Nd2AlGaO6 (No. 148) was studied in DFT (PBEsol), where its mean atomic volume equals 10.9 Å^3/atom.
LiOH (No. 129) was studied in rev-vdW-DF2, where its mean atomic volume equals 8.9 Å^3/atom. In the lab, LiOH (P4/nmm) shows a volume of 9.08 Å³/atom (diffraction).
CdHfO3 (R3c) was studied in DFT (r2SCAN), where its mean atomic volume equals 12.8 Å^3/atom.
Within PET-OMat-S (machine-learned potential), Co2IrPtNi4Si8 (No. 6) is found to have a mean atomic volume of 12.8 Å^3/atom.
Within optB88-vdW, GaAlBi2 (No. 156) is found to have a mean atomic volume of 33.7 Å^3/atom.
BiSbSe3 (No. 8) was studied in PBE+D3(BJ), where its mean atomic volume equals 26.7 Å^3/atom.
Within DFT (PBE), Ni2Cu2AlIn3 (No. 107) is found to have a mean atomic volume of 15.6 Å^3/atom.
Within RPBE, Ca3Ag3As2P (P-62m) is found to have a mean atomic volume of 22.3 Å^3/atom.
Within DFT (PBE), In3Ga2As5 (No. 8) is found to have a mean atomic volume of 27.2 Å^3/atom.
GeC3Si12 (No. 146) was studied in DFT (PBE), where its mean atomic volume equals 14.9 Å^3/atom.
Within DFT (PBE), AuCuGe2 (P-3m1) is found to have a mean atomic volume of 18.0 Å^3/atom.
Al12AgAu3 (No. 229) was studied in MACE-MPA-0 (machine-learned potential), where its mean atomic volume equals 16.3 Å^3/atom.
Within GFN1-xTB (tight binding), Al6P2As3Sb (No. 8) is found to have a mean atomic volume of 22.0 Å^3/atom.
W2MoSi6 (C222) was studied in MACE-MPA-0 (machine-learned potential), where its mean atomic volume equals 13.4 Å^3/atom.
Within DFT (PBE), B4N2AsP (R3m) is found to have a mean atomic volume of 9.4 Å^3/atom.
Within r2SCAN+rVV10, HfSnO4 (Cmmm) is found to have a mean atomic volume of 12.3 Å^3/atom.
Within SevenNet-l3i5 (machine-learned potential), Na2CdCl4 (No. 55) is found to have a mean atomic volume of 24.6 Å^3/atom.
Within DFT (PBEsol), TaNb3P4 (C2) is found to have a mean atomic volume of 15.5 Å^3/atom.
Within SevenNet-l3i5+D3(BJ) (machine-learned potential), Cs2CdS2O6 (No. 166) is found to have a mean atomic volume of 18.0 Å^3/atom.
Within GFN1-xTB (tight binding), Sn2Ge5Si (No. 6) is found to have a mean atomic volume of 25.4 Å^3/atom.
V2AlC MAX phase (P63/mmc) was studied in MACE-MPA-0 (machine-learned potential), where its mean atomic volume equals 12.1 Å^3/atom.
Li2Mg4GaAg (No. 123) was studied in revTPSS, where its mean atomic volume equals 18.0 Å^3/atom.
Mg3ZnIn2 (No. 38) was studied in DFT (r2SCAN), where its mean atomic volume equals 21.7 Å^3/atom.
Na3Ba3BiP2 (No. 174) was studied in DFT (r2SCAN), where its mean atomic volume equals 31.4 Å^3/atom.